Calculated properties

[HSE06@PBE] NaSbTe₂(112̄0) surface (P3m1, no. 156), slab thickness = 15.6 Å (remark: doubtful: the cells may differ in a second way, such as a distortion that only some of them made, so their differences needn't come from the stated change): computed Eg^dir = 1.434 eV [lab value: bulk NaSbTe2 (alloy, Fm-3m): band gap = 0.47 eV]
[PBEsol] Ni (Fm-3m), (001) surface, 5.2 Å film: work function Φ = 5.01 eV [lab value: work function = 5.22 eV ((001) face)]
[LDA] tetragonal CsPb₂Br₅ (I4/mcm, no. 140), Cs-site Ba, substituted fraction x = 1/4 (remark: doubtful: the moment doesn't fit the electron count, so bands are partly filled on this k-mesh): total spin magnetic moment of the cell = 0.513 μ_B, highest spin moment of any atom = 0.073 μ_B
[WC] WN(101̄0) surface (P6₃mc, no. 186), slab thickness = 7.5 Å: work function Φ = 4.51 eV [lab value: WN (phase not stated): work function = 5 eV (capacitor top electrode material)]
[PBEsol] RuCo₂, (100)-oriented film, approximately 9 Å in thickness, {10-12}-oriented with respect to the parent hexagonal axes: electronic density of states near the Fermi level (within about 0.2 eV) = 1.272 states/eV per atom, spin polarization near the Fermi level = -12.02 %, highest spin moment of any atom = 1.730 μ_B
[WC] CaF₂ (I4/mmm, no. 139), neutral Ca vacancy, biaxially strained by +1% in the (001) plane, cell of 24 atoms: total spin magnetic moment of the cell = 2 μ_B, highest spin moment of any atom = 0.130 μ_B
[MACE-MPA-0 (machine-learned potential)] TiSnSi₂O₈ (P3m1, no. 156): ω_max(Γ) of the simulation cell = 1114 cm^-1
[optB88-vdW] TaMoSe₄ (C2/m, no. 12), two-dimensional crystal, 1L nanosheet: work function Φ = 5.56 eV
[PBE] TiNiSi₂ (Pmn2₁, no. 31), Ti-site Hf, with 25% hafnium: electronic density of states near the Fermi level (within about 0.4 eV) = 0.390 states/eV per atom
[HSE06] Sc10InGaN12 (C2/m): computed energy gap = 1.48 eV
[PBEsol] Ga₅AlN₆ (P3m1, no. 156), N-site C (site 6 of 6), substituted fraction x = 1/18: computed widest band gap in the vicinity of the Fermi level = 1.828 eV, computed HOMO-LUMO gap = 0.000 eV
[PBEsol] Mg₅ZnO₆ (Cmmm, no. 65): a = 4.221 Å, b-axis lattice constant = 12.67 Å, lattice constant c = 4.221 Å
[SCAN] B1 AlN(110) surface, slab thickness = 5.7 Å: ionization potential (IP) = 4.80 eV [lab value: AlN (P63mc): ionisation energy = 9.5 eV (air-exposed epitaxial film, unchanged after sputter and anneal, synchrotron ARUPS)]
[GW (G0W0@PBE)] Ti₂CO₆ (C222, no. 21): computed energy gap = 5.38 eV
[PBEsol] TaC (P6₃mc, no. 186): a = 3.396 Å, lattice constant c = 10.98 Å
[PBE0@PBE] GaAl₂P₃(010) surface (Imm2, no. 44), slab thickness = 5.8 Å: electron affinity = 4.48 eV
[PBE+D3(BJ)] InS (P63/mmc), sheet, 3 layers: electron affinity = 4.78 eV
[PBE] Li2TaNbO6 (R-3), (11-20) surface, 10.3 Å film (remark: doubtful: it includes the strain energy of another functional's geometry): surface energy γ = 0.89 J/m^2
[PBEsol] GeSi₇ (R3, no. 146), Si-site Al (site 1 of 3), -1.5% biaxial strain in the (0001) plane (cubic {111}), 1 in 28 substituted: electronic density of states near the Fermi level (within about 0.4 eV) = 0.148 states/eV per atom
[PBEsol] LiSe (P63/mmc): average volume per atom = 18.8 Å³/atom
[PET-OMat-S (machine-learned potential)] HfZr₂TiO₈ (Pm, no. 6), Ti-site Cu, substituted fraction x = 1/4: substitutional energy = 8.67 eV
[optB88-vdW] W₄Ge₃Si₅ (Amm2, no. 38), neutral W vacancy (next to 1 Ge and 9 Si), 24-atom host supercell, chemical potentials taken from the elemental phases (remark: doubtful: it includes the strain energy of another functional's geometry): E_form = 2.64 eV
[LDA] orthorhombic NiGe(010) surface, slab thickness = 5.2 Å: work function Φ = 4.48 eV
[PBEsol] tetragonal BaNi₂As₂(100) surface, slab thickness = 4.1 Å: work function Φ = 4.48 eV